monoclinic Ca2CdIBr5 (Cm), +1.2% [010] uniaxial strain; HSE06+D3(BJ); theoretical E_g (direct): 3.996 eV; elastic strain energy: 0.525 meV per atom; σ (uniaxial, tension positive): 0.438 GPa
tetragonal Cu3Zn (I4/mmm); vdW-DF-C09; atomic volume: 11.7 Å³/atom
trigonal PbSWO6 (P3), constrained to the BaSWO6 lattice; PBEsol; avg. NN distance r_NN: 1.741 Å; average Pb-site bond length (9 nearest neighbors): 2.843 Å
β-Si3N4 (P63/m), +0.5% biaxial strain in the (0001) plane; PBEsol; elastic strain energy: 0.894 meV per atom; average in-plane stress (tensile positive): 2.722 GPa
L21 TiFe2Si; SCAN; atomic volume: 11.2 Å³/atom
monoclinic RbTlHgS2 (P2/c); r2SCAN (remark: doubtful); hole conductivity effective mass (directional harmonic mean): 0.885 m0
tetragonal AgInSe2, -1.5% [110] uniaxial strain; PET-OMAD-S (machine-learned potential); atomic volume: 27.2 Å³/atom; vs observed: unstrained AgInSe2 (I-42d): volume = 27.00 Å³/atom (diffraction)
monoclinic Al3SbTe2 (C2/m); BEEF-vdW; theoretical band-gap energy: 0.00 eV